First-principles data

Compound & Symmetry & Case & Functional & Remark & Calculated energy gap [eV] & measured \\
\hline
PdAl$_{2}$ & Fm$\bar{3}$m & (110) surface, 10.4-Å-thick slab & HSE06 & - & 0.0 & - \\
Fe2Ir5Ni2 & C2/m & - & HSE06 & not the ground state & 0.0 & - \\
IrRh$_{2}$CoAl$_{4}$ & R$\bar{3}$m & (11$\bar{2}$0) surface, 6.2-Å-thick slab & HSE06 & - & 0.0 & - \\
Y$_{2}$CuO$_{4}$ & Cmce & (110) surface, 4.9-Å-thick slab & PBEsol & - & 0.0 & - \\
MgZn$_{2}$S$_{3}$ & Cmc2$_{1}$ & (100) surface, 5.8-Å-thick slab & HSE06 & - & 4.2 & - \\
InAl$_{4}$N$_{2}$P$_{3}$ & R3m & - & HSE06 & - & 0.6 & - \\
Ba$_{2}$MgF$_{6}$ & I4/mmm & (100) surface, 4.0-Å-thick slab & WC & - & 7.2 & - \\
BaMgAg & Pnma & (001) surface, 13.5-Å-thick slab & r2SCAN+SOC & - & 0.0 & - \\
MgRh$_{2}$Bi$_{4}$ & R$\bar{3}$m & (10$\bar{1}$1) surface, 7.7-Å-thick slab & HISS & - & 0.0 & - \\
PdAgSn2 & P-3m1 & (11-20) surface, 10.4 Å film & PBEsol & - & 0.0 & - \\
NbRuGe & P$\bar{6}$m2 & (11$\bar{2}$0) surface, 8.5-Å-thick slab & HSE06 & - & 0.0 & - \\
Nb$_{8}$Pt & I4/mmm & - & r2SCAN & - & 0.0 & - \\
BaSr2Fe2Si4O14 & C2 & - & HSE06 & - & 3.2 & - \\
Ca$_{2}$Ir$_{2}$InSn$_{3}$ & Cm & (010) surface, 8.7-Å-thick slab & LDA & - & 0.0 & - \\
HgAlGaSe2 & C2/m & - & PBE0+SOC & doubtful: it relaxed to a cell whose proportions differ from the given one's by over 8% & 2.9 & - \\
CaPd3Al2 & P6/mmm & - & LDA & - & 0.0 & - \\
Sc$_{2}$ZnGa & - & (110) surface slab, approximately 9 Å thick, with Au on the outermost Ga sites & r2SCAN & - & 0.0 & - \\
NiAu$_{2}$ & I4/mmm & (110) surface, 6.0-Å-thick slab & PBEsol & - & 0.0 & - \\
Cs4KRb3Hg4Te4 & P222 & - & revM06 & - & 3.7 & - \\
Ta2WTiC4 & - & (100) film, about 9 Å thick & HSE06 & - & 0.0 & - \\
TiCu$_{3}$Al$_{2}$ & P6$_{3}$/mmc & (10$\bar{1}$0) surface, 3.5-Å-thick slab & HSE06 & - & 0.0 & - \\
Ta$_{6}$Mo & R$\bar{3}$ & - & HISS & - & 0.0 & - \\
TaV$_{3}$Ga$_{2}$C$_{2}$ & P3m1 & (11$\bar{2}$0) surface, 7.4-Å-thick slab & BLYP & - & 0.0 & - \\
SnS & Cmc21 & sheet, 1 layer & HSE06 & - & 2.2 & SnS (Pnma): optical gap = 1.81 eV (film, 2 layers, 0.8 nm, optical absorbance) \\
Ru4FeIr4 & I4/mmm & (101) surface, 10.2 Å film & HSE06 & - & 0.0 & - \\
NaTlO$_{2}$ & I4$_{1}$/amd & (001) surface, 9.4-Å-thick slab & PBEsol & - & 0.0 & - \\
zircon dysprosium orthovanadate & - & - & HSE06 & - & 3.9 & band gap = 3.65 eV (powder, diffuse reflectance) \\
Cd$_{4}$S$_{3}$Te & Cm & (010) surface, 4.2-Å-thick slab & HSE06 & - & 3.2 & - \\
Rh$_{2}$Ni$_{2}$Cu$_{3}$ & C2/m & - & PBEsol & - & 0.0 & - \\
Mg$_{3}$Y$_{3}$Cu$_{2}$Ga & P$\bar{6}$2m & (10$\bar{1}$0) surface, 19.3-Å-thick slab & HSE06 & - & 0.0 & - \\
Ga2AlNAs2 & Cm & (010) surface, 3.7 Å film & r2SCAN+SOC & - & 2.4 & - \\
B2NP & Pmn21 & (100) surface, 4.3 Å film & HSE06 & - & 1.7 & - \\